crystal; symmetry; case; theory; result; measured
2H-MoSSe; P63mc; -1% biaxial strain in the (0001) plane; HSE06@PBE; computed electronic band gap 1.27 eV; MoSSe (P3m1): band gap = 1.96 eV (film, 1 layer, 13 K, scanning tunnelling spectroscopy)
zirconium monosulfide; P4/nmm, no. 129; -; PBEsol; electrical resistivity at 300 K 39.6 μΩ cm; -